Simulation summary

FePt3 [P4/mmm], +0.8% uniaxial strain along [001]
functional: MEAM (force field)
cell volume per atom: 14 Å^3/atom
lab value: unstrained FePt3 (Pm-3m): volume = 14.42 Å³/atom (diffraction)